Simulation summary

Calculations on ordered Ge₀.₅Si₀.₅SSe [P1] (P1 order with 58% unlike pairs) with mBJ yield a conduction-band effective mass of 0.95 m0.

With LDA, we obtain for CdPbS₂O₆ [Pm] (+1% uniaxial strain along [001]) a strain energy of 0.221 meV per atom and an applied uniaxial stress (σ > 0 for tension) of 0.549 GPa.

With non-SCC DFTB (tight binding), we obtain for w-BN (-1.2% biaxial strain in the (0001) plane) (remark: without LO-TO splitting) an ω_max(Γ) of 982 1/cm. In the lab, unstrained BN (hexagonal, AA' stacking, P63/mmc) shows a highest zone-centre phonon of 1367 cm⁻¹ (infrared spectroscopy).

With r²SCAN+rVV10, we obtain for Al₃NP₂ [P3m1] a Debye temperature from elastic constants of 598.8 K.

With PET-OMat-S (machine-learned potential), we obtain for ilmenite-type ZnGeO₃ a bulk modulus B of 162 GPa.

With GGA-PBEsol, we obtain for rock salt CuO a mean density of states in a window of roughly ±0.2 eV centred on E_F of 0.752 states/eV per atom and a mean Fermi velocity ⟨v_F⟩ of 4.589 10⁵ m/s.

Calculations on SnTiPb₂O₆ [P4/mmm] (P4/mmm order with 67% unlike pairs) with HSE (remark: doubtful: it includes the strain energy of another functional's geometry) yield a relative energy vs. Fm3̄m ordering of 8.773 meV per atom.

With MACE-MPA-0 (machine-learned potential), we obtain for low cristobalite (SiO₂) a G_VRH of 40.27 GPa, a Young's modulus (Voigt–Reuss–Hill average) of 68.05 GPa, a ΔE (vs. P3221 phase) of -8.87 meV per atom, a VRH Poisson's ratio of -0.155, an aggregate compressional wave velocity V_P of 5.754 km s⁻¹ and a transverse elastic wave velocity in the polycrystal of 4.333 km s⁻¹. When SiO2 (P41212) is measured, the shear modulus is 39.1 GPa (α-cristobalite, 298 K, Voigt-Reuss-Hill average), the Young's modulus is 65 GPa (low cristobalite, 296 K) and the Poisson's ratio is -0.16 (α-cristobalite, average over directions). When SiO2 (amorphous) is measured, the longitudinal speed of sound is 5900 m/s (silica glass) and the transverse speed of sound is 3764 m/s (293 K).

With HSE, we obtain for CrVO4-type PVO₄ [Cmcm] (spins ferromagnetic) a computed band gap E_g of 2.88 eV.

With GGA-PBEsol, we obtain for HfSrO₃ [P4/mbm] a mean atomic volume of 13.5 Å^3/atom.

With PBE+D3(BJ), we obtain for Te-I (at 1.5 GPa) a unit-cell edge length a of 4.228 angstrom, a cell length c of 5.974 angstrom, a density of 6.875 g/cm3, a nearest-neighbor distance averaged over all atoms of 2.921 angstrom, a d_min(Te–first shell) of 2.921 angstrom and a maximum first-shell bond length around tellurium of 2.921 angstrom. In experiments on Te (P3121) at ambient pressure, a = 4.45, c = 5.93 Å (298 K). In experiments on Te (hexagonal-rhombohedral, metallic, P3121) at ambient pressure, the density is 6.24 g/cm³.

Calculations on ZnSiN2 [P3m1] with GW (G0W0@PBE) yield a computed smallest direct gap of 1.543 eV.

With GGA-PBE, we obtain for a two-dimensional (2D) nanosheet of GeS₂ (+1.6% biaxial strain in its plane) a computed band gap E_g of 1.25 eV.

Calculations on Ag₃PS₃ [R3c] with GGA-PBEsol yield a conduction-band effective mass of 0.45 m0.

Calculations on ordered Ga₀.₅Al₀.₅P₀.₅Sb₀.₅ [Pmm2] (+2% biaxial strain in the (010) plane, other dimensions held) with GGA-PBEsol (remark: without LO-TO splitting) yield an ω_max(Γ) of 377 1/cm.

Calculations on Ga₃SbN₄ [Cm] with r²SCAN yield a conduction-band effective mass of 0.36 m0.

Calculations on SiC [P6₃/mmc] (at 4 GPa) with r²SCAN+rVV10 yield a frequency of the lowest Γ-point optical mode (negative values denote imaginary frequencies) of 31.80 1/cm.

Calculations on Pd6Ge2Si [P-6] with GGA-PBE yield a mean atomic volume of 15.2 Å^3/atom.

Calculations on HfPdO₃ [R3̄] with GGA-PBE yield a mean atomic volume of 12.9 Å^3/atom.

With GW (G0W0@PBEsol), we obtain for rutile (TiO₂) a computed smallest direct gap of 3.265 eV. In experiments on it, the smallest direct gap is 3.2 eV (rutile).

Calculations on AlGaN2 [P3m1] with PET-OMAD-S (machine-learned potential) yield a mean atomic volume of 10.9 Å^3/atom.

With PBE+D3(BJ), we obtain for AuScCl4 [C2/m] an average first-shell bond length around the Cl site of 2.550 angstrom.

With GGA-PBE, we obtain for ordered Nb₀.₅Ta₀.₅W [P2/m] (-0.8% biaxial strain in the (001) plane) (remark: doubtful) a strain energy of 2.073 meV per atom.

Calculations on bromargyrite (AgBr) (at 1 GPa) with LDA yield a computed smallest direct gap of 2.704 eV. In the lab, AgBr (phase not stated) at ambient pressure shows a smallest direct gap of 4.44 eV (4.2 K, exciton peak plus binding energy, optical absorption).